Computed values

antifluorite Na2S (space group Fm-3m) was studied in GGA-PBEsol, where its calculated band-gap energy equals 2.43 eV. Sn2CGe (space group P3m1) was studied in PW91, where its calculated band-gap energy equals 0.00 eV. Within AM05, RbMoRuAs₂ (rubidium molybdenum ruthenium arsenide) (space group No. 119) (uniaxial [110] strain of +1.6%) is found to have a calculated band-gap energy of 0.00 eV. Within PW91, ZrW5N6 (space group C2/m) is found to have a calculated band-gap energy of 0.00 eV. cotunnite HfO2 (space group Pnma) (-2.25% biaxial strain in the (100) plane) was studied in HSE06@PBE, where its calculated band-gap energy equals 4.88 eV. In the lab, unstrained HfO2 (amorphous) shows a band gap of 5.7 eV (electron energy loss spectroscopy). Within GGA-PBE, ScAl₂N₃ (scandium aluminum nitride) (space group No. 8) (using the GaAl₂N₃ cell parameters) is found to have a calculated band-gap energy of 3.69 eV. Si₃N₄ (space group No. 227) (using the Ge₃N₄ cell parameters) was studied in HSE06@PBE, where its calculated band-gap energy equals 3.94 eV. As measured, unstrained Si3N4 (amorphous) has a band gap of 5.0 eV (approximate value). TiSn₃S₄Se₄ (space group No. 164) was studied in rev-vdW-DF2, where its calculated band-gap energy equals 0.20 eV. Within GGA-PBEsol, pentlandite Co₉S₈ (ε_biax = +1% in the (001) plane) is found to have a calculated band-gap energy of 0.00 eV. As measured, unstrained Co9S8 (Fm-3m) has a band gap of 0 eV (metallic, no gap). β-PbF₂ was studied in GW (G0W0 from PBE), where its calculated band-gap energy equals 6.13 eV. In the lab, it shows a band gap of 5.84 eV (298 K, reflectance). TiSiC₂ (space group No. 156) (ε_biax = +3% in the (0001) plane) was studied in LDA, where its calculated band-gap energy equals 0.80 eV. Within PW91, theta-TaN (space group P-6m2) is found to have a calculated band-gap energy of 0.00 eV. In experiments on TaN (ε, hexagonal, P-62m), the band gap is 0 eV (a metal, no gap).